First-principles data

Crystal  Symmetry  Case  Method  Remark  Result  experiment
bismuth niobium telluride (Bi2Nb3Te5)  #217  -  r²SCAN+rVV10  -  mean atomic volume 24.7 Å³ per atom  -
yttrium copper zinc phosphide (YCuZnP2)  #156  -  HSE06  -  calculated band-gap energy 0.49 eV  -
thulium silver telluride (TmAgTe2)  #164  -  HSEsol  -  density 8.12 g/cm³  TmAgTe2 (trigonal, CuScS2 type, P3m1): density = 7.93 g/cm³ (X-ray)
calcite-type cadmium carbonate  -  -  r²SCANh  -  calculated E_g^dir 5.38 eV; density 5.01 g/cm³; formation energy with respect to competing phases -208 meV/atom  density = 5.0265 g/cm³ (otavite, X-ray)
Ac2Pt2Bi intermetallic  #127  -  PBE  -  density 12.50 g/cm³; formation energy with respect to competing phases -15 meV/atom; cohesive energy of the solid 5.23 eV/atom; electronic DOS g(E_F) 0.62 per eV per atom  -
vanadium(III) oxyfluoride (VOF)  #31  -  r²SCAN+U fit to orders  -  magnon bandwidth from energy mapping 208 meV; Curie–Weiss temperature Θ_CW from exchange parameters fitted to magnetic orderings 474 K; spin stiffness D (fit to magnetic orderings) 147 meV Å²  VOF (rutile, P42/mnm): Curie-Weiss temperature = -10 K
CoRh intermetallic  #51  -  PBEsol  -  magnetic moment per atom 0.00 μ_B/atom  -
yttrium silver tin selenide (YAgSn2Se4)  #65  -  HSE06  -  calculated band-gap energy 0.00 eV  -
SnClF  Pnma  -  r²SCAN+rVV10  -  E_f -1.86 eV/atom  -
cesium actinium fluoride (Cs3AcF6)  #148  -  r²SCAN  -  mean atomic volume 28.9 Å³ per atom  -
Rb2AgIrF6  Fm-3m  -  PBEsol  -  E_f -1.86 eV/atom  -
Si6BiAs3  #164  -  r²SCAN+rVV10  -  density 4.27 g/cm³; formation energy with respect to competing phases 70 meV/atom; cohesive energy of the solid 4.06 eV/atom; electronic DOS g(E_F) 0.07 per eV per atom  -
Ca2LuSbO6  P21/c  -  PBE  -  density 5.96 g/cm³; cohesive energy of the solid 5.60 eV/atom  -
strontium rhenium oxide (SrReO3)  #167  -  r²SCAN linear response  -  magnon bandwidth from linear-response theory 324 meV; paramagnetic Curie temperature θ_p from linear-response theory -1074 K; magnon velocity from linear response 114.7 km s⁻¹  -
cesium gold thorium telluride (CsAuThTe3)  #63  -  r²SCAN+rVV10  -  G 15 GPa; Young's modulus of elasticity 38 GPa  -
Gd4PbO4Br  #131  -  r²SCAN+rVV10  -  magnetic moment per atom 0.03 μ_B/atom  -
Rb2PdS3  C2/c  -  optB86b-vdW  -  E_f -0.88 eV/atom  -
MgCu2SiS4  #31  -  r²SCAN+rVV10  -  mean atomic volume 18.4 Å³ per atom  volume = 18.83 Å³/atom (293 K, diffraction)
KNaPtAs2  P-1  -  r²SCAN  -  magnetic moment per atom 0.00 μ_B/atom  -
WO2Cl2  Fmm2  -  PBE  -  E_f -1.65 eV/atom  WO2Cl2 (Immm): formation enthalpy = -780.3 kJ/mol (298.15 K)
cesium tantalum sulfide (CsTaS3)  #33  -  r²SCAN+rVV10  -  bulk modulus B_0 20 GPa  -
CaLaBi intermetallic  #139  -  r²SCAN  -  density 6.37 g/cm³; formation energy with respect to competing phases 12 meV/atom; cohesive energy of the solid 3.68 eV/atom; electronic DOS g(E_F) 0.55 per eV per atom  -
K2Na4Te3  I4/mmm  -  HSE06  -  calculated band-gap energy 2.78 eV  -
ZrReTc intermetallic  #160  -  r²SCAN  -  E_f -0.35 eV/atom  -
potassium lanthanum telluride (KLa2Te2)  #129  -  r²SCAN  -  magnetic moment per atom 0.06 μ_B/atom  -
potassium manganese gold fluoride (K2MnAuF8)  #12  -  r²SCAN+U+rVV10  the magnetic order is undecided  magnetic moment per atom 0.33 μ_B/atom  -
ReO2Cl2  #139  -  r²SCAN+rVV10  -  maximum local moment m_max 0.25 μ_B; volume magnetization μ_0M 0.00 T; absolute DOS spin polarization at E_F 0.0 %; energy of the lowest non-ferromagnetic order relative to the ferromagnetic state -4 meV per magnetic atom  -
rubidium copper indium chloride (Rb2CuInCl6)  #42  -  HSE06  -  calculated band-gap energy 2.79 eV  -
rutile GeO2  P42/mnm  -  an optimally tuned hybrid with spin-orbit coupling  -  calculated band-gap energy 4.67 eV  band gap = 4.68 eV (rutile)
copper niobium nitride (CuNbN2)  #166  -  r²SCAN  -  mean atomic volume 12.4 Å³ per atom  -
nickel palladium sulfide (NiPd3S4)  #84  -  HSE06  -  calculated E_g^dir 1.37 eV  -
strontium lanthanum manganese oxide (SrLaMnO4)  #107  double counting: following, kelvin: 600  PBEsol+DMFT at 600 K, paramagnetic  -  paramagnetic DFT+DMFT gap 0.6 eV; largest PM-state long-lived site magnetic moment along one axis calculated with DMFT 3.8 μ_B; largest equal-time local moment ⟨m_z²⟩^(1/2) from dynamical mean-field theory (DMFT) 3.93 μ_B  -